First-principles data

Task: estimate the PBEsol result for F6GaNb [R-3].
Answer: bulk modulus 2 GPa

Task: estimate the HSE06 result for HfTi3Ga2 [P-3m1].
Answer: mean density of states in a window of roughly ±0.2 eV centred on EF 0.689 states/eV per atom

Task: estimate the r2SCAN result for Be2CaP2 [P-3m1] (remark: without LO-TO splitting).
Answer: maximum zone-center phonon frequency (no LO-TO splitting) 528 cm^-1

Task: estimate the PBEsol result for AlCsSSe [Ama2] (-0.5% uniaxial strain along [001]).
Answer: low-frequency dielectric constant 7.5

Q: What does PET-MAD-S 1.6 (machine-learned potential) give for As3Bi4Ga2In5 [R3m] (remark: without LO-TO splitting)?
A: The maximum zone-center phonon frequency (no LO-TO splitting) is 234 cm^-1.

Q: What does r2SCAN give for CsF6Nb [R-3m] (remark: without LO-TO splitting)?
A: The maximum zone-center phonon frequency (no LO-TO splitting) is 671 cm^-1.

Q: What does CAM-B3LYP give for Ge2NiPtZr2 [R3m]?
A: The calculated electronic band gap is 3.39 eV.

Task: estimate the Tersoff (force field) result for SiC [P3m1] (+3% biaxial strain in the (11-20) plane, other dimensions held).
Answer: ΔE vs. the undeformed cell 31.66 meV per atom and average in-plane stress (tensile positive) 15.70 GPa

In experiments on unstrained BaNiO3 (P63mc), the volume is 13.20 Å³/atom (diffraction).
Q: What does r2SCAN give for BaNiO3 [P63mc] (-1% biaxial strain in the (0001) plane) (remark: doubtful)?
A: The atomic volume is 13.0 Å3/atom.

Task: estimate the PBEsol result for AgNi4Sn [F-43m] (on the lattice of AgCu4Sn).
Answer: lowest zone-center optical phonon frequency (negative if imaginary) 70.96 cm^-1

Task: estimate the PBEsol result for Ga3BP3Sb [Amm2] (on the lattice of Al3BP3Sb) (remark: doubtful).
Answer: average ε∞ 12.19 and directionally averaged long-wavelength refractive index 3.491

As measured, AgNO3 (Pbca) has a formation enthalpy of -124.4 kJ/mol (298 K).
Q: What does SevenNet-l3i5 (machine-learned potential) give for AgNO3 [R-3c]?
A: The E_f is -0.27 eV/atom.

Q: What does HISS+SOC give for Au2BaGe2 [I4/mmm]?
A: The atomic volume is 22.4 Å3/atom.

Task: estimate the PBEsol result for CGeSi2 [P3m1] (+0.8% biaxial strain in the (0001) plane).
Answer: c-axis resistivity–mean free path product 53.04 10⁻¹⁶ Ω m², ΔE vs. the undeformed cell 0.984 meV per atom and average in-plane stress (tensile positive) 1.425 GPa

Task: estimate the r2SCAN result for Cd3LaLuSc [I4/mmm] (on the lattice of LaLuScAg3).
Answer: mean density of states in a window of roughly ±0.4 eV centred on EF 0.849 states/eV per atom

Q: What does PET-OMat-S (machine-learned potential) give for B7N6P [R3m]?
A: The bulk modulus is 309 GPa.